Calculated properties

When LaLuP2 (space group P4/mmm, #123) is calculated with HSE06 (remark: doubtful: it includes the strain energy of another functional's geometry), the heat of formation is -1.7 eV atom⁻¹.
When AuRhS2 (space group P63/mmc, #194) is calculated with SevenNet-0 (machine-learned potential) (remark: without LO-TO splitting), the top zone-centre optical mode is 366 1/cm.
When Zr6CuTe2 (space group P-62m, #189) is calculated with r2SCAN, the D(E) averaged from about 0.2 eV below to about 0.2 eV above E_F is 0.500 states/eV per atom.
When BaSb4O6 (space group P4/mmm, #123) is calculated with r2SCAN, the index of refraction n for 193 nm light is 1.867 and the absorption index k at 193 nm is 1.677.
When Ag2Li2TiS4 (space group I-42m) (-1% uniaxial strain along [001]) is calculated with LDA, the calculated band gap is 1.8 eV.
We ran r2SCAN on RhPtCu2Al2 (space group Fmm2) and found that its D_calc is 9.302 g/cm³, its mean distance to the closest neighbouring atom is 2.468 Å, its unit cell dimension a is 5.138 Å, its unit cell dimension b is 9.241 Å, its lattice parameter c is 7.204 Å and its ⟨d_NN⟩ (Rh site, 9-fold coordination) is 2.655 Å.
When BaAg2C2O6 (space group P-3) is calculated with MGGAC, the calculated E_g (direct) is 3.533 eV.
We ran mBJ on ZnMgAsO4F (space group C2/c, #15) and found that its conduction-band effective mass is 0.49 m0.
When CoAuAgSn2 (space group P3m1, #156) (no spin) is calculated with PBEsol, the volume per atom is 19 Å³/atom.
When Gd3SnS (space group Pm-3m, #221) is calculated with HSE06, the total magnetic moment per atom is 4.5 μB per atom.
When Sn3Te4 (space group R-3m, #166) is calculated with LDA (remark: doubtful: it includes the strain energy of another functional's geometry), the heat of formation is -0.2 eV atom⁻¹.
When Pb7SnSe8 (space group Fm-3m) (on the lattice of Pb7SnS8) is calculated with SOGGA, the incompressibility is 85 GPa.
When LiIrSi2O6 (space group R3) is calculated with HSE06, the volume per atom is 8 Å³/atom.
We ran HSE06 on Ba2YFe3O8 (space group P4/mmm) (-2.25% biaxial strain in the (100) plane, other dimensions held) and found that its largest single-site spin moment (m_max) is 4.178 μ_B. Experiment gives unstrained Ba2YFe3O8 (P4/mmm) an ordered moment of 3.49 μB (for Fe, 295 K, neutron powder diffraction).
When Co2PtNi (space group P4/mmm, #123) (-2.4% biaxial strain in the (001) plane) is calculated with PET-OMat-S (machine-learned potential), the volume per atom is 12 Å³/atom.
When CsKSe (space group P4/nmm, #129) (on the lattice of CsTlSe) is calculated with PBEsol, the hole effective mass m_h* harmonically averaged over directions is 1.376 m0 and the median optical transition energy is 5.234 eV.
When Zn2InBi2 (space group I4/mmm, #139) is calculated with r2SCAN+SOC, the D(E) averaged from about 0.2 eV below to about 0.2 eV above E_F is 0.346 states/eV per atom.
We ran HSE06 on Ti6CuRhPt4 (space group Fmmm, #69) and found that its D(E) averaged from about 0.4 eV below to about 0.4 eV above E_F is 0.794 states/eV per atom.
When Ti2Se3Te (space group P-6m2) (+2.4% uniaxial strain along [0001]) is calculated with rSCAN, the calculated band gap is 0.0 eV.
We ran PET-OMat-S (machine-learned potential) on Ru2NiAl2 (space group I4mm, #107) and found that its G_H is 85.47 GPa, its VRH Young's modulus is 223.3 GPa, its elastic tensor component C11 is 255.4 GPa, its elastic tensor component C12 is 154.6 GPa, its elastic tensor component C13 is 162.4 GPa and its elastic tensor component C33 is 262.1 GPa.
When Pt2FeNi (space group Imm2, #44) is calculated with HSE06, the D(E) averaged from about 0.2 eV below to about 0.2 eV above E_F is 0.306 states/eV per atom, the spin polarisation in the vicinity of the Fermi level is -17.89 % and the largest single-site spin moment (m_max) is 3.538 μ_B.
When Ni2Cu2Zn (space group R-3m, #166) is calculated with r2SCAN, the volume per atom is 11 Å³/atom.
We ran PET-MAD-S 1.6+D3(BJ) (machine-learned potential) on ordered Cu2CdGeSe0.5S0.5Te3 (space group Cm, #8) (+3% biaxial strain in the (001) plane, other dimensions held) and found that its strain energy is 17.57 meV per atom and its average in-plane stress (σ_xx + σ_yy)/2 (tensile > 0) is 3.346 GPa.
We ran LDA on CaIrSn2 (space group Cmcm, #63) (+4.5% shear strain between [010] and [001]) and found that its D(E) averaged from about 0.2 eV below to about 0.2 eV above E_F is 0.398 states/eV per atom.
We ran MACE-MPA-0 (machine-learned potential) on PbMnZnF6 (space group P312, #149) and found that its volume per atom is 16 Å³/atom.
We ran PBEsol on In5Te6 (space group C2/m) (-1.5% biaxial strain in the (010) plane) and found that its volume per atom is 29 Å³/atom.
When LaGaB2O6 (space group R-3, #148) is calculated with r2SCAN, the D_calc is 4.925 g/cm³, the mean distance to the closest neighbouring atom is 1.547 Å, the unit cell dimension a is 4.857 Å, the lattice parameter c is 16.16 Å and the ⟨d_NN⟩ (La site, 6-fold coordination) is 2.463 Å.
When TiCuAg (space group P6/mmm, #191) is calculated with EAM (force field), the volume per atom is 16 Å³/atom.
When BaLaTi2O6 (space group P4/mmm, #123) (at 20 GPa) is calculated with v2-sregTM, the D(E) averaged from about 0.2 eV below to about 0.2 eV above E_F is 0.242 states/eV per atom.
We ran SevenNet-l3i5 (machine-learned potential) on cadmium orthosilicate (space group Pbam, #55) and found that its G_H is 56.56 GPa, its VRH Young's modulus is 153.1 GPa, its Poisson's ratio from the Hill-averaged bulk and shear moduli is 0.354, its longitudinal acoustic velocity (polycrystalline average) is 6.124 km s⁻¹, its transverse sound velocity v_t of the polycrystalline aggregate is 2.914 km s⁻¹ and its elastic-constant Debye temperature T_D is 435.1 K.
When Ga2B2P3Sb (space group R3m, #160) is calculated with PBEsol, the heat of formation is -0.1 eV atom⁻¹.
When ordered NaAl0.5Ga0.5Te2 (space group Pc, #7) is calculated with r2SCAN, the heat of formation is -0.8 eV atom⁻¹.